DFT results

ZnTaTiC, (11-20) slab, approximately 9 Å thick, indexed in the unit cell of the ordered structure / DFT-r2SCAN / DOS within ~0.2 eV of E_F: 0.539 states/eV per atom
Cd2BaCs2O4 (C2/m), (010) surface plane, 4.0 Å thick film / DFT (LDA) / surface energy γ: 0.59 J m-2
lithium niobite (P63/mmc), Mn_Li, 12.5% Mn doping / DFT-r2SCAN / a: 2.909 Å / c lattice constant: 10.58 Å / mean distance between the dopant and its 6 nearest neighbours: 2.143 Å / atomic volume change ΔΩ/Ω_0: 1.786 %
GdPt2Ge2 (P4/nmm), (100) surface, 4.3 Å film / DFT-HSE06 (remark: doubtful) / DOS within ~0.2 eV of E_F: 0.332 states/eV per atom
VZrHfS6 (R3), neutral vanadium on the hafnium site, 36 atoms/cell / r²SCAN+D3(BJ) (remark: doubtful: the average over energy may be far from the value at the Fermi level itself, and can even change the other way) / DOS within ~0.4 eV of E_F: 0.338 states/eV per atom
RbCsHOCl (Cm), (010) surface plane, 8.6 Å thick film / N12 / electron affinity (EA): 1.39 eV
NiMnSe2O8 (P-3m1), neutral V_Se, 36 atoms/cell / DD-RSH-CAM (remark: not the ground state; doubtful: the result may have an error that comes from the set-up or the analysis) / maximum site-projected spin moment: 3.790 Bohr magnetons
Mg6Ir4ZnCdSi4 (Cm) / MACE-MPA-0 (machine-learned potential) / B_0: 125 GPa
Al5MoTi2 (P4/mmm), neutral Ti_Al (next to 8 Al and 4 Mo), 32-atom host supercell, chemical potentials taken from the elemental phases / r²SCAN+SOC / energy of formation: -0.49 eV
Ti4VGe3 (C2/c), Mn substituting for V, 1 in 4 / r²SCAN+rVV10 / substitution energy: 0.73 eV
Sc2CS (R-3m), neutral V_S, 28-atom host supercell, chemical potentials taken from the elemental phases / DFT-HSE06 (remark: doubtful: it includes the strain energy of another functional's geometry) / energy of formation: 4.17 eV
Sn7ZnIr4 (Amm2), middle one of the dopant pairs / DFT-r2SCAN / DOS within ~0.4 eV of E_F: 0.494 states/eV per atom
ordered CrGaSe1.5S1.5 (Cm) / PBE0-1/3 / magnetic moment: 0.60 Bohr magnetons per atom
ordered Sc0.4In0.6N (R3m) / DFT-r2SCAN / reciprocal of the direction-averaged inverse hole effective mass: 0.529 m_e
SnPtPd (P-62m), Bi_Sn (next to 6 Pd and 3 Pt), 1 of 9 replaced / DFT (LDA) / DOS within ~0.4 eV of E_F: 0.255 states/eV per atom
MnAsSeS3 (P-1) / rev-vdW-DF2 / DOS within ~0.4 eV of E_F: 0.318 states/eV per atom / spin polarisation near the Fermi level: -20.81 % / maximum site-projected spin moment: 2.434 Bohr magnetons / energy relative to the composition-weighted average of MnAsSe4 and MnAsS4 in their C2/m forms: 7.518 meV atom⁻¹
Ga4N2PSb (Amm2) / rMGGAC / DOS within ~0.4 eV of E_F: 0.121 states/eV per atom
trirutile-type magnesium ditantalate, Si_O (site 1 of 2), 1 of 24 replaced / DFT-PBEsol / theoretical largest energy gap near the Fermi level: 1.886 eV / theoretical electronic gap between occupied and empty levels: 0.623 eV [measured: MgTa2O6 (P42/mnm): optical gap 4.28 eV (at an unstated temperature, from the absorption edge in transmission, on a single crystal)]
AuFr5Br4 (Fmmm) / r²SCAN0 / theoretical largest energy gap near the Fermi level: 3.888 eV / theoretical electronic gap between occupied and empty levels: 3.888 eV
bismuth oxytelluride (I4/mmm), Fe_Bi, 1 of 10 replaced / DFT-PBEsol / DOS within ~0.4 eV of E_F: 0.202 states/eV per atom / spin polarisation near the Fermi level: -40.51 % / total spin moment m_s of the cell: 4.553 Bohr magnetons / maximum site-projected spin moment: 3.512 Bohr magnetons
PdRu5Zr6 (Immm), (001) surface plane, 13.8 Å thick film / DFT-PBEsol / theoretical VBM–CBM gap: 0.00 eV
PbK2SeTe (P-1), Au_Pb, 1 of 6 replaced / DFT-HSE06 / substitution energy: 1.08 eV
MgHN (Ama2), (110) surface plane, 3.5 Å thick film / mBEEF / ionisation energy: 4.89 eV
FeLa2LiO6 (R-3), neutral O_i, 40-atom host supercell, chemical potentials taken from the elemental phases / DFT-HSE06 (remark: not the ground state; doubtful: it includes the strain energy of another functional's geometry) / energy of formation: 2.03 eV